DFT results

Experiment gives unstrained S1 Zn1 (sphalerite, F-43m) a band gap of 3.6 eV. Calculations on S1 Zn1 (F4̄3m, cubic) (on the lattice of ZnSe) with GLLB-SC yield a calculated band gap of 2.9 eV.
As measured, unstrained Mg2Si (antifluorite, Fm-3m) has a band gap of 0.77 eV (0 K). With DFT-LDA, we obtain for Mg2Si (Fm-3m) (+0.5% biaxial strain in the (110) plane) (remark: doubtful: the gap is so narrow that the bands may be crossed or inverted) a calculated band gap of 0.1 eV.
Experimentally, unstrained BeTe (zincblende, F-43m) has a band gap of 2.7 eV. With GW (G₀W₀@PBE), we obtain for zinc-blende BeTe (+3.6% biaxial strain in the (110) plane, other dimensions held) a calculated band gap of 2.7 eV.
Calculations on antifluorite Rb2Se (Fm-3m) (at 2 GPa) with GW (G₀W₀@PBEsol) yield a calculated band gap of 3.6 eV.
With rev-vdW-DF2, we obtain for ordered Si₀.₅Ge₀.₂₅Sn₀.₂₅ (Pmm2, orthorhombic) (+1.5% biaxial strain in the (001) plane) a calculated band gap of 0.0 eV.
Calculations on antifluorite Na₂Se (Fm3̄m, cubic) (at 0.5 GPa) with GW (G₀W₀@PBE) yield a calculated band gap of 3.7 eV.
Calculations on ordered Sc₀.₅Ga₀.₅N (P3m1, trigonal) with HSE06 hybrid DFT yield a calculated band gap of 3.5 eV.
With DFT (PBEsol), we obtain for rocksaline MgMoN₂ a calculated band gap of 0.7 eV.
Calculations on Al2 As3 In1 (P3m1, trigonal) with HSE06@PBE yield a calculated band gap of 1.6 eV.
Calculations on NiZn3 (P4/mmm) with DFT (PBE) yield a calculated band gap of 0.0 eV.
Calculations on LiMg2P2 (I4/mmm) with rev-vdW-DF2 yield a calculated band gap of 0.0 eV.
In the lab, unstrained Pd (Fm-3m) shows a band gap of 0 eV (a metal, no gap). Calculations on Pd (Fm-3m) (+1.12% shear strain between [110] and [001]) with DFT (PBEsol) yield a calculated band gap of 0.0 eV.
Experiment gives unstrained SiC (3C, F-43m) a band gap of 2.36 eV (approximate). Calculations on zinc-blende SiC (-1.6% uniaxial strain along [110]) with PBE0 yield a calculated band gap of 3.0 eV.
As measured, unstrained Na (bcc, Im-3m) has a band gap of 0 eV (a metal, no gap). Calculations on body-centered cubic Na (+1% biaxial strain in the (110) plane, other dimensions held) with rVV10 yield a calculated band gap of 0.0 eV.
With vdW-DF-cx, we obtain for L12 TiPd₃ (+1.6% uniaxial strain along [001], other dimensions held) a calculated band gap of 0.0 eV.
In the lab, NbN (δ, cubic, Fm-3m) at ambient pressure shows a band gap of 0 eV (a metal, no gap). Calculations on delta′-NbN (P6₃/mmc, hexagonal) (at 8 GPa) with PW91 yield a calculated band gap of 0.0 eV.
Calculations on rock-salt TiC (Fm-3m) (+1.6% biaxial strain in the (110) plane) with RPBE yield a calculated band gap of 0.0 eV.
Calculations on Ca1 F6 Pb1 (Fm3̄m, cubic) with HSE06@PBE yield a calculated band gap of 6.0 eV.
Experiment gives unstrained PbS (Fm-3m) a band gap of 0.41 eV (powder, diffuse reflectance). With GW (G₀W₀@PBE), we obtain for galena (PbS) (-1.5% biaxial strain in the (001) plane) a calculated band gap of 0.6 eV.
Calculations on Al2 Ga1 P3 (I4̄m2, tetragonal) (+0.8% uniaxial strain along [001]) with PBE0@PBE (remark: doubtful: the k-mesh, or the interpolation on it, may be too coarse) yield a calculated band gap of 2.9 eV.
With PBE0@PBE, we obtain for CO₂-V a calculated band gap of 10.8 eV.
In the lab, CdS (P63mc) shows a band gap of 2.42 eV (wurtzite, at Γ). Calculations on wurtzite CdS (P6₃mc, hexagonal) with GW (G₀W₀@PBE) yield a calculated band gap of 2.1 eV.
In the lab, unstrained BaF2 (Fm-3m) shows a band gap of 10.5 eV. Calculations on cubic BaF2 (Fm-3m) (+2.4% uniaxial strain along [001]) with GW (G₀W₀@LDA) yield a calculated band gap of 9.9 eV.
With WC, we obtain for Ag1 Al1 (P4/nmm, tetragonal) (on the lattice of TiAg) a calculated band gap of 0.0 eV.
With HSE06@PBE, we obtain for ordered Sn₀.₇₅Si₀.₂₅C (P4̄3m, cubic) a calculated band gap of 2.4 eV.
Experiment gives BeSe (adamantine, F-43m) a band gap of 4.3 eV (300 K). Calculations on wurtzite BeSe with DFT (PBE) yield a calculated band gap of 4.2 eV.
In experiments on CdTe (P63mc), the band gap is 1.47 eV (film, UV-Vis absorption). With rSCAN, we obtain for wurtzite CdTe a calculated band gap of 1.3 eV.
As measured, In0.5Al0.5N (alloy, wurtzite, P63mc) has an optical gap of 2.56 eV (film, sputtered on sapphire, degenerate n-type 10^20-10^21 cm-3, Burstein-Moss shifted). Calculations on ordered In₀.₅Al₀.₅N (R3m, rhombohedral) (-1.6% biaxial strain in the (0001) plane) with HSE06@PBE yield a calculated band gap of 1.9 eV.
Experiment gives MgSe (zinc blende, F-43m) a band gap of 4.05 eV (300 K). Calculations on rock-salt MgSe (Fm3̄m, cubic) with HSE06@PBE yield a calculated band gap of 2.7 eV.
Calculations on cubic NaO₄Cl (F4̄3m, cubic) with DFT (PBE) yield a calculated band gap of 4.5 eV.
With GW (G₀W₀@PBE), we obtain for antifluorite Rb₂S (+1.2% biaxial strain in the (110) plane) a calculated band gap of 3.5 eV.
Calculations on Ag3 Se4 V1 (I4̄3m, cubic) with rSCAN yield a calculated band gap of 0.2 eV.